compound	symmetry	theory	formation energy per atom [eV per atom]	measured
NaCl-type CsF	-	HSE06+D3	-2.84	formation enthalpy -565.3 kJ/mol (NaCl type, 298 K)
alpha-Mn3O4	-	optB86b-vdW	-1.76	formation enthalpy -332 kcal/mol (298 K)
spinel-type K2Zn(CN)4	-	r2SCANh	-0.20	formation enthalpy -100 kJ/mol (298 K)
zircon-type LuPO4	I41/amd	r2SCANh	-3.30	formation enthalpy -1956 kJ/mol (powder, 298.15 K, oxide-melt solution calorimetry)